enargite-type Cu3PS4 was studied in r2SCAN, where its cohesive energy per atom equals 3.72 eV atom⁻¹.

Within MS2, AlB2-type ScB2 (P6/mmm) is found to have an enthalpy of formation of -0.86 eV atom⁻¹. Experimentally, it has a formation enthalpy of -63.3 kcal/mol (298 K).

Within HSE06, B2 AgSc is found to have a cell volume per atom of 20.2 Å3/atom. Experimentally, AgSc (Pm-3m) has a volume of 19.86 Å³/atom (diffraction).

monoclinic V4Ba3O13 (#15) was studied in revPBE+D3, where its cell volume per atom equals 17.0 Å3/atom. When it is measured, the volume is 16.68 Å³/atom (diffraction).

Within PBE+D3, Mn3B4 (Immm) is found to have a spin magnetic moment of Mn of 1.58 μB. As measured, Mn3B4 (Immm) has an ordered moment of 0.44 μB (orthorhombic, for Mn, 4.2 K, Mn II site).

LaPd2As2 (I4/mmm) was studied in r2SCAN+D4, where its cell volume per atom equals 19.4 Å3/atom.

orthorhombic GaGd4SbS9 (#41) was studied in r2SCAN+D4 (remark: in its own antiferromagnetic order), where its net magnetic moment μ equals 0.00 μ_B/atom.

Within rev-vdW-DF2, tetragonal TbPO4 (#141) (remark: without LO-TO splitting) is found to have a highest phonon wavenumber at q = 0 (without LO–TO splitting) of 1021 1/cm. Experimentally, TbPO4 (I41/amd) has a highest zone-centre phonon of 1048 cm⁻¹ (295 K, micro-Raman).

CuN3 (I41/a) (on the r2SCAN structure) was studied in DD-r2SCANH with spin-orbit coupling, where its theoretical minimum vertical gap between the valence and conduction bands equals 2.68 eV. As measured, it has a band gap of 4.17 eV.

Within revPBE+D3, Fe5Y3O12 garnet is found to have a cell volume per atom of 11.8 Å3/atom. In the lab, Fe5Y3O12 (Ia-3d) shows a volume of 11.85 Å³/atom (diffraction).

Within r2SCANh, half-Heusler SnCoTi is found to have a spin magnetic moment of Ti of 0.36 μB and a spin magnetic moment of Co of 1.74 μB.

Within r2SCAN+rVV10, ZnSe is found to have a static k value of 9.3. Experiment gives it a static permittivity of 9.2 (300 K).

Within r2SCAN+D4, monoclinic InCl3 (#12) is found to have an enthalpy of formation of -1.45 eV atom⁻¹. Experiment gives it a formation enthalpy of -537 kJ/mol (298 K).

hexagonal Ni5Pr (#191) was studied in r2SCAN (remark: 4f moments left out), where its spin magnetic moment of Ni equals 0.50 μB.

alpha-Cs3Sb2Cl9 (#150) was studied in MS2, where its enthalpy of formation equals -1.54 eV atom⁻¹.

Within r2SCAN+D4, orthorhombic NaBF4 is found to have an enthalpy of formation of -3.19 eV atom⁻¹. Measurements on NaBF4 (Cmcm) find a formation enthalpy of -1774 kJ/mol (single crystal, 298 K).

alpha-NiS was studied in r2SCAN (remark: in its own antiferromagnetic order), where its net magnetic moment μ equals 0.00 μ_B/atom.

Within PBEsol, chalcostibite CuSbS2 (Pnma) is found to have a unit cell dimension a of 6.015 Å, a b of 3.767 Å and a unit cell dimension c of 14.151 Å. Measurements on it find a = 6.018, b = 3.796, c = 14.495 Å (diffraction, on the paper's own axes).

Within optB86b-vdW, orthorhombic Cu2Cs3I5 (#62) is found to have a unit cell dimension a of 10.096 Å, a b of 11.565 Å and a unit cell dimension c of 14.144 Å. Experiment gives Cu2Cs3I5 (Pnma) a = 10.147, b = 11.675, c = 14.386 Å (diffraction, on the paper's own axes).

tetragonal AuI (#138) was studied in BEEF-vdW, with its ensemble's spread, where its enthalpy of formation equals -0.12 eV atom⁻¹. In the lab, it shows a formation enthalpy of 0 eV/atom (298 K).

triclinic FeGeO6H6 (#1) was studied in PBE+U, where its bulk modulus B_0 equals 73 GPa. In the lab, FeGeO6H6 (tetragonal stottite, P42/n) shows a bulk modulus of 78.4 GPa (single crystal, 300 K, high-pressure single-crystal X-ray diffraction).

Within LAK, rock-salt LaTe (#225) is found to have a bulk modulus B_0 of 52 GPa. When it is measured, the bulk modulus is 60.6 GPa.

triclinic Mo2Ag2O7 was studied in revPBE+D3, where its unit cell dimension a equals 6.097 Å, its b equals 7.653 Å, its unit cell dimension c equals 7.670 Å, its angle between the b and c axes equals 111.45 °, its β equals 91.78 ° and its unit-cell parameter γ equals 113.89 °. Measurements on Mo2Ag2O7 (P-1) find a = 6.095, b = 7.501, c = 7.681 Å (single crystal, single-crystal XRD, on the paper's own axes).

Within B3LYP, antifluorite SnMg2 is found to have an enthalpy of formation of -0.31 eV atom⁻¹. Experimentally, it has a formation enthalpy of -76.57 kJ/mol.